Computed values

compound  symmetry  theory  volume [Å³ per atom]  lab value
2H delafossite CuAlO2  -  r2SCAN+U+rVV10  9.9  volume = 9.99 Å³/atom (diffraction)
Sr2Ru2O7  Fd-3m  DFT (r2SCAN)  12.9  -
MnP-type MoAs  Pnma  DFT (r2SCAN)  16.3  -
ordered Cd0.5Zn0.5SnSb2  I-4  vdW-DF-cx  32.9  -
Rb2SiS3  C2/m  r2SCAN+rVV10  29.0  volume = 29.48 Å³/atom (296 K, diffraction)
ordered Ba0.5Sr0.5S  P4/mmm  hybrid DFT (HSE06)  30.4  -
Ti6O2N  P-31m  DFT (r2SCAN)  12.1  -
Mn3Zn5  Cmmm  DFT (r2SCAN)  14.1  -
Mn3Co2RuAs3  Amm2  DFT (r2SCAN)  13.7  -
YMnPb2  Pbam  DFT (r2SCAN)  24.9  -
mullite-type YMn2O5  -  r2SCAN+U  11.0  -
Zr5ZnSn3  P63/mcm  DFT (r2SCAN)  21.3  -
La3Cu3Bi4  I-43d  DFT (r2SCAN)  25.6  -
PdCrSbO6  P42nm  r2SCAN+U  10.7  -
cubic Pm2O3  -  DFT (r2SCAN)  16.8  -
Ni5O4(AsO4)2  P-1  DFT (r2SCAN)  10.6  -
Mg2ZnAs2  P3m1  r2SCAN+rVV10  19.7  -
Ag2CdSiS4  Pmn21  hybrid DFT (HSE06)  22.5  -
BaTl3  P63/mmc  revTPSS  32.2  -
ZrTiAl  P63/mmc  DFT (r2SCAN)  18.5  -
Fe5Pt3  Cmmm  DFT (r2SCAN)  13.6  -
TlBiP2S6  P21  r2SCAN+rVV10  23.8  volume = 23.81 Å³/atom (273 K, diffraction)
Li2WO4(IV)  -  DFT (r2SCAN)  10.3  volume = 10.36 Å³/atom (diffraction)
Hf3Fe2Si3  Cmcm  DFT-PBEsol  14.9  -